Calculated properties

DFT (r2SCAN) run on ordered Mg0.625Zn0.375O (#166), magnesium-site aluminum (site 1 of 3), x_Al = 6.67% finished: lattice constant a = 3.001 Å, lattice constant c = 58.91 Å, mean distance from the doped site to its 6 nearest neighbours = 1.971 Å, change in volume per atom = 1.252 %
DFT (r2SCAN) run on TiNi2 (#194), nickel-site cobalt (site 1 of 2), 1 of 24 replaced finished: lattice constant a = 4.695 Å, lattice constant c = 7.678 Å, mean distance from the doped site to its 6 nearest neighbours = 2.351 Å, change in volume per atom = -0.098 %
DFT (r2SCAN) run on Y6BiSe5 (#12), selenium-site tellurium (site 2 of 3), 1 of 15 replaced finished: lattice constant a = 7.197 Å, lattice constant b = 12.48 Å, lattice constant c = 7.225 Å, mean distance from the doped site to its 6 nearest neighbours = 3.103 Å, change in volume per atom = 1.234 %
DFT (r2SCAN) run on Au2Cu8Si (#12) finished: lattice constant a = 13.28 Å, lattice constant b = 3.751 Å, lattice constant c = 5.853 Å, density = 11.05 g/cm³, mean distance to the nearest neighbour = 2.504 Å, β of the conventional cell = 106.4 °
DFT (r2SCAN) run on Sc2Mo2B3 (#2) finished: lattice constant a = 3.344 Å, lattice constant b = 5.522 Å, lattice constant c = 5.835 Å, density = 5.254 g/cm³, mean distance to the nearest neighbour = 2.201 Å, mean distance from B to its 2 nearest neighbours = 2.118 Å
DFT (r2SCAN) run on MgZnAl4O8 (#160), oxygen-site sulfur (next to 2 Al, 1 Mg and 1 Zn), 1 of 16 replaced finished: lattice constant a = 5.787 Å, lattice constant c = 14.32 Å, mean distance from the doped site to its 4 nearest neighbours = 2.227 Å, change in volume per atom = 4.371 %
r2SCAN+D3(BJ) run on W3ReS4Se4 (#25) finished: lattice constant a = 3.252 Å, lattice constant b = 12.65 Å, lattice constant c = 5.612 Å
DFT (r2SCAN) run on In2Ga2PAs3 (#35), indium-site aluminum, 1 of 8 replaced finished: lattice constant a = 8.181 Å, lattice constant b = 8.203 Å, lattice constant c = 5.837 Å, mean distance from the doped site to its 4 nearest neighbours = 2.448 Å, change in volume per atom = -1.418 %
DFT-PBEsol run on TlNbOF4 (#5) finished: lattice constant a = 12.07 Å, lattice constant b = 3.975 Å, lattice constant c = 7.770 Å
DFT (r2SCAN) run on Ge13Si3 (R3m), Al substituting for Ge (site 9 of 13), 1 in 39 finished: lattice constant a = 3.981 Å, lattice constant c = 77.92 Å, mean distance from the doped site to its 4 nearest neighbours = 2.449 Å, change in volume per atom = 0.190 %
DFT (r2SCAN) run on Au2GaSn2 (Cmc21), Cd substituting for Ga, 1 in 6 finished: lattice constant a = 4.311 Å, lattice constant b = 13.12 Å, lattice constant c = 8.605 Å, mean distance from the doped site to its 5 nearest neighbours = 2.793 Å, change in volume per atom = 1.175 %
DFT (r2SCAN) run on ZrTiPd2Si4 (#6), silicon-site germanium (site 4 of 4), x_Ge = 25% finished: lattice constant a = 4.906 Å, lattice constant b = 3.703 Å, lattice constant c = 7.079 Å, mean distance from the doped site to its 9 nearest neighbours = 2.742 Å, change in volume per atom = 2.568 %
r2SCAN+D3(BJ) run on ZrSe5 (#63) finished: lattice constant a = 3.705 Å, lattice constant b = 13.78 Å, lattice constant c = 12.34 Å, density = 5.125 g/cm³, mean distance to the nearest neighbour = 2.542 Å, mean distance from Zr to its 8 nearest neighbours = 2.740 Å
DFT-PBEsol run on face-centered cubic Ir, cobalt substitutional, 1 of 27 replaced finished: lattice constant a = 3.822 Å, mean distance from the doped site to its 12 nearest neighbours = 2.686 Å, change in volume per atom = -0.876 %
DFT (r2SCAN) run on Ti3AuN2 (#194) finished: lattice constant a = 3.037 Å, lattice constant c = 18.16 Å
hybrid DFT (HSE06) run on SrIn2SnO6 (#148) finished: lattice constant a = 5.522 Å, lattice constant c = 17.62 Å, density = 5.696 g/cm³, mean distance to the nearest neighbour = 2.140 Å, shortest distance between two atoms = 2.086 Å
hybrid DFT (HSE06) run on Cs3Ag3As2 (#166) finished: lattice constant a = 6.543 Å, lattice constant c = 22.19 Å, density = 5.281 g/cm³, mean distance to the nearest neighbour = 3.019 Å, mean distance from Cs to its 14 nearest neighbours = 3.987 Å
DFT (r2SCAN) run on wurtzite GaP (#186), gallium-site tin, 1 of 18 replaced finished: lattice constant a = 3.871 Å, lattice constant c = 6.337 Å, mean distance from the doped site to its 4 nearest neighbours = 2.528 Å, change in volume per atom = 1.604 %
r2SCAN+D3(BJ) run on Nb3Se2 (#69) finished: lattice constant a = 4.800 Å, lattice constant b = 4.790 Å, lattice constant c = 16.72 Å, density = 7.546 g/cm³, mean distance to the nearest neighbour = 2.696 Å, mean distance from Se to its 5 nearest neighbours = 2.698 Å
HSE06+D3 run on PbRuO3 (#11) finished: lattice constant a = 6.614 Å, lattice constant b = 3.146 Å, lattice constant c = 6.597 Å, density = 9.010 g/cm³, mean distance to the nearest neighbour = 2.033 Å, β of the conventional cell = 106.9 °
DFT (r2SCAN) run on Ti6O (#12), oxygen-site carbon, 1 of 4 replaced finished: lattice constant a = 5.113 Å, lattice constant b = 8.856 Å, lattice constant c = 4.752 Å, mean distance from the doped site to its 6 nearest neighbours = 2.100 Å, change in volume per atom = 0.906 %
DFT-PBEsol run on Cd2HgTe3 (#5), cadmium-site vanadium, x_V = 12.5% finished: lattice constant a = 7.711 Å, lattice constant b = 4.414 Å, lattice constant c = 10.42 Å, mean distance from the doped site to its 4 nearest neighbours = 2.793 Å, change in volume per atom = -2.643 %
DFT (r2SCAN) run on Ti5Se4 (#87), titanium-site hafnium (7-fold site), 1 of 15 replaced finished: lattice constant a = 9.723 Å, lattice constant c = 3.509 Å, mean distance from the doped site to its 7 nearest neighbours = 2.732 Å, change in volume per atom = 1.245 %
DFT (r2SCAN) run on Bi2O2Te (#139), tellurium-site iodine, 1 of 5 replaced finished: lattice constant a = 4.012 Å, lattice constant c = 12.81 Å, mean distance from the doped site to its 22 nearest neighbours = 3.784 Å, change in volume per atom = 1.332 %
DFT (r2SCAN) run on ScZr5Ru4 (P4/mmm) finished: lattice constant a = 3.270 Å, lattice constant c = 17.29 Å
DFT (r2SCAN) run on Sr2Pd2Ga (Immm) finished: lattice constant a = 4.348 Å, lattice constant b = 5.853 Å, lattice constant c = 9.565 Å, density = 6.247 g/cm³, mean distance to the nearest neighbour = 2.845 Å, shortest distance between two atoms = 2.589 Å
DFT-PBEsol run on Ag3F8 (P21/c) (remark: doubtful) finished: lattice constant a = 4.965 Å [observed: a = 5.047, b = 11.054 Å (synchrotron powder XRD, on the paper's own axes)]
DFT (r2SCAN) run on BeHg3Te4 (#215), mercury-site gallium, 1 of 12 replaced finished: lattice constant a = 6.336 Å, mean distance from the doped site to its 4 nearest neighbours = 2.690 Å, change in volume per atom = -0.119 %
r2SCAN+D3(BJ) run on HfZrS2Se2 (#10) finished: lattice constant a = 6.423 Å, lattice constant b = 3.712 Å, lattice constant c = 12.12 Å
DFT-PBEsol run on Na3NbS2Se2 (#42) finished: lattice constant a = 9.444 Å, lattice constant b = 10.90 Å, lattice constant c = 7.383 Å
DFT (r2SCAN) run on Sr2Pt6BSb (#166), boron-site phosphorus, 1 of 4 replaced finished: lattice constant a = 6.024 Å, lattice constant c = 18.98 Å, mean distance from the doped site to its 6 nearest neighbours = 2.296 Å, change in volume per atom = 2.859 %
DFT (r2SCAN) run on LiCa2NSe (#123), nitrogen-site germanium, 1 of 8 replaced finished: lattice constant a = 4.901 Å, lattice constant c = 4.060 Å, mean distance from the doped site to its 2 nearest neighbours = 2.327 Å, change in volume per atom = 5.818 %